LuNi4 (P3112): calculated and measured properties

Volume
- calculated, r2SCAN: 13.05 Å³/atom
- expt.: 13.92 Å³/atom (diffraction)